Calculated properties

crystal & space group & system & theory & remark & result & expt. \\
\hline
AlGaS2Se & Cmc21 & biaxially strained by -0.8% in the (010) plane & rev-vdW-DF2 & - & theoretical minimum direct energy gap 2.305 eV & - \\
C12H16CdN2S8 & C2/m & - & HSE06+D3(BJ) & - & theoretical minimum direct energy gap 2.377 eV & - \\
C5H5NSe3 & P-1 & on the lattice of C5H5NTe3 & HLE17 & - & theoretical minimum direct energy gap 1.220 eV & - \\
Pb2Al2O5 & Immm & - & SOGGA & - & theoretical minimum direct energy gap 2.025 eV & - \\
Fr4AuBr3 & Cmmm & - & HSE06 & - & theoretical minimum direct energy gap 3.849 eV; median of the optical transition energies 9.162 eV & - \\
PbGeS2O8 & R-3m & - & TASK & - & theoretical minimum direct energy gap 4.628 eV & - \\
BiAs3Se6 & P21/m & biaxially strained by +0.75% in the (001) plane & evGW0@r2SCAN & - & theoretical minimum direct energy gap 1.166 eV & - \\
SnH2F2 & C2/c & - & evGW0@r2SCAN & - & theoretical minimum direct energy gap 8.830 eV & - \\
Na3Ag3As2 & R-3m & in the Na3Ag3Sb2 lattice & GGA-PBEsol & - & theoretical minimum direct energy gap 0.545 eV & - \\
Cs2PdS2 & Cmc21 & biaxially strained by -1.2% in the (100) plane & HSE06 & - & theoretical minimum direct energy gap 2.527 eV; E(ε) − E(0) 1.992 meV atom⁻¹; mean in-plane normal stress in the tension-positive convention -0.830 GPa & - \\
SnCl3Br & Pmn21 & - & r2SCANh & - & theoretical minimum direct energy gap 4.236 eV & - \\
Sc4C3 & I-43d & biaxially strained by +1.5% in the (001) plane & HSE06 & - & theoretical minimum direct energy gap 1.063 eV; E(ε) − E(0) 4.244 meV atom⁻¹; mean in-plane normal stress in the tension-positive convention 3.246 GPa & - \\
C2H6N4Se2 & P21/c & +1.5% biaxial strain in the (001) plane & HSE06+D3(BJ) & - & theoretical minimum direct energy gap 2.095 eV; harmonic average of the effective mass of holes over crystal directions 1.261 m₀; E(ε) − E(0) 0.447 meV atom⁻¹; mean in-plane normal stress in the tension-positive convention 0.396 GPa & - \\
K2NaLaF6 & I4/m & biaxially strained by -0.75% in the (001) plane & M05 & - & theoretical minimum direct energy gap 9.319 eV & - \\
scheelite-type BaMoO4 & I41/a & - & evGW0@r2SCAN & - & theoretical minimum direct energy gap 6.972 eV & optical gap 4.47 eV (scheelite, powder, ball-milled 30 min at 850 rpm, crystallite size 27 nm, UV-Vis absorption) \\
CuNbS3 & R-3 & - & HSE06 & - & theoretical minimum direct energy gap 0.972 eV; median of the optical transition energies 1.997 eV & - \\
SbSe2 & C2/m & biaxially strained by +1% in the (001) plane & TASK & - & theoretical minimum direct energy gap 1.609 eV & - \\
PbZrO3 & R-3 & - & evGW0@r2SCAN & - & theoretical minimum direct energy gap 4.861 eV & - \\
HgBe4S5 & I-4 & - & PBE0 & - & theoretical minimum direct energy gap 4.938 eV; median of the optical transition energies 8.767 eV & - \\
C7H6As2 & P21 & - & LDA & - & theoretical minimum direct energy gap 1.954 eV & - \\
Tl2Ga2S3Te & Pm & - & PBEsol+D3 & doubtful: the gap is so narrow that the bands may be crossed or inverted & theoretical minimum direct energy gap 0.378 eV & - \\
CTe2 & Pbcn & +1.6% biaxial strain in the (001) plane & r2SCAN+D3(BJ) & - & theoretical minimum direct energy gap 1.183 eV & - \\
wurtz-kesterite Li2ZnSnS4 & - & - & r²SCAN & - & theoretical minimum direct energy gap 2.766 eV & band gap 2.87 eV (powder, diffuse reflectance) \\
IrN2 & P21/c & uniaxial ε_[010] = +1%, ε⊥ = 0 & HSE12s & - & theoretical minimum direct energy gap 1.769 eV & - \\
C6H5BrN2 & P-1 & under an applied pressure of 4 GPa & rVV10 & - & theoretical minimum direct energy gap 1.610 eV & - \\
Li2HAsS4 & P1 & in the Li2HPS4 lattice & LDA & - & theoretical minimum direct energy gap 1.935 eV & - \\
Cu3AuS2 & R32 & under uniaxial strain of +1.5% in the [0001] direction & HSE06 & - & theoretical minimum direct energy gap 1.990 eV & - \\
C6H5I2N & P212121 & biaxially strained by -1% in the (010) plane & HSEsol+SOC & - & theoretical minimum direct energy gap 3.735 eV & - \\
seifertite (SiO2) & - & - & DD-RSH-CAM & - & theoretical minimum direct energy gap 10.07 eV & SiO2 (P42/mnm): optical gap 8.75 eV (single crystal, 290 K, optical absorption threshold) \\
AgSbS2 & Pnma & - & GGA-PBEsol & - & theoretical minimum direct energy gap 1.251 eV & AgSbS2 (miargyrite, monoclinic, Cc): band gap 1.72 eV (powder, diffuse reflectance spectroscopy) \\
C28H32ZnO9 & C2 & - & MVS & - & theoretical minimum direct energy gap 3.179 eV & - \\
XeF2 & I4/mmm & - & HSE03 & - & theoretical minimum direct energy gap 4.157 eV & - \\